Calculated properties

ZnSiSe3 in Cm, #8, at 1 GPa; optB88-vdW; calculated Eg^dir: 0.388 eV
hexagonal lithium peroxide, (0001) plane strained biaxially by +1.5%, remaining dimensions unchanged; PBE0@PBE; calculated Eg^dir: 5.250 eV; vs expt.: unstrained LiO (P63/mmc): optical gap 3.0 eV (powder, 295 K, UV/Vis diffuse reflectance)